C4H11NO6P2 (P-1): calculated and measured properties

Volume: experiment: 8.75 Å³/atom (293 K, diffraction) | calculated: r²SCAN+rVV10 8.42 Å³/atom